Computed values

Hf2N2S (space group #164), uniaxially strained by +2.25% along [0001] by PBE0 -> calculated energy gap 2.43 eV
In2GeCl2Br2 (space group #71) by r2SCAN+rVV10 -> directional harmonic mean hole mass ⟨1/m_h*⟩⁻¹ 0.715 m_e, G_H 9.03 GPa, modulus of elasticity (Hill average) 24.42 GPa, Poisson's ratio (Hill) 0.352, longitudinal sound velocity v_l (polycrystalline) 3.013 km s⁻¹
K2NaBr3 (space group Immm) by DFT (PBEsol) -> orientationally averaged electronic relative permittivity ε_r,∞ 2.719, zero-frequency electronic refractive index (directional average) 1.649
MgZnGeS4 (space group I-4) by DFT (r2SCAN) -> average volume per atom 21.8 A^3/atom
Ga2At3 (space group #141), under biaxial strain of -1.5% in the (110) plane by DFT (LDA) (remark: without LO-TO splitting) -> top zone-centre optical mode 130 cm⁻¹
Zn2TiSnO6 (space group R3), on the lattice of Zn2TiGeO6 by PBE0+SOC -> lowest zone-center optical phonon frequency (negative if imaginary) 132.5 cm⁻¹
GaIn2Y2N5 (space group #166), fixed Sc2In2GaN5 cell by DFT (r2SCAN) -> low-frequency dielectric constant 26.3
In2Ag (space group #166) by PET-MAD-S 1.6 (machine-learned potential) (remark: doubtful: it relaxed to a cell whose proportions differ from the given one's by over 8%) -> average volume per atom 22.8 A^3/atom [experiment: In2Ag (I4/mcm): volume = 22.17 Å³/atom (diffraction)]